Simulation summary

Formula  Space group  Case  experiment  Theory  Result
tungsten hemicarbide  P-31m  -  a = 5.19, c = 4.724 Å (neutron powder diffraction); W2C (phase not stated): density 17.15 g/cm³ (given as specific gravity)  r2SCAN meta-GGA  lattice constant a 5.235 Å; lattice constant c 4.748 Å; density 16.78 g/cm³; mean distance to the nearest neighbour 2.103 Å; shortest distance from W to its first shell of neighbours 2.099 Å; longest distance from W to its first shell of neighbours 2.119 Å
Ni₂CuSn  Fm-3m  -  a = 5.932 Å (diffraction)  r2SCAN meta-GGA  lattice constant a 5.916 Å; density 9.612 g/cm³; mean distance to the nearest neighbour 2.562 Å
Ge2SiC  R-3m  at 2 GPa  -  r²SCAN+rVV10  lattice constant a 3.700 Å; lattice constant c 35.36 Å; density 4.406 g/cm³; mean distance to the nearest neighbour 2.126 Å; shortest distance from Ge to its first shell of neighbours 1.931 Å; longest distance from Ge to its first shell of neighbours 2.356 Å
dimanganese boride  I4/mcm  under 8 GPa  Mn2B (CuAl2 type, I4/mcm) at ambient pressure: a = 5.148, c = 4.208 Å (X-ray diffraction), density 7.2 g/cm³ (directly measured, not X-ray, direct density measurement)  r2SCAN meta-GGA  lattice constant a 4.986 Å; lattice constant c 4.039 Å; density 7.982 g/cm³; mean distance to the nearest neighbour 2.094 Å; shortest distance from B to its first shell of neighbours 2.019 Å; longest distance from B to its first shell of neighbours 2.132 Å
FrKScAgCl₆  F-43m  -  -  HSE06 hybrid DFT  lattice constant a 10.50 Å; density 3.599 g/cm³; mean distance to the nearest neighbour 2.764 Å
LaTlSeTe  P-6m2  -1.6% biaxial strain in the (0001) plane  -  HSE06 hybrid DFT  lattice constant a 4.437 Å; lattice constant c 16.21 Å; density 6.609 g/cm³; mean distance to the nearest neighbour 3.169 Å; shortest distance from Se to its first shell of neighbours 3.017 Å; longest distance from Se to its first shell of neighbours 3.400 Å
Ti8CoPd3  P4/mmm  +1% biaxial strain in the (110) plane  -  DFT (PBEsol)  lattice constant a 3.036 Å; lattice constant c 19.88 Å; density 6.896 g/cm³; mean distance to the nearest neighbour 2.670 Å; shortest distance from Co to its first shell of neighbours 2.574 Å; longest distance from Co to its first shell of neighbours 2.608 Å
Mn₄Co₅  I4/mmm  -  -  r2SCAN meta-GGA  lattice constant a 8.723 Å; lattice constant c 2.876 Å; density 7.808 g/cm³; mean distance to the nearest neighbour 2.435 Å; shortest distance from Co to its first shell of neighbours 2.424 Å; longest distance from Co to its first shell of neighbours 2.555 Å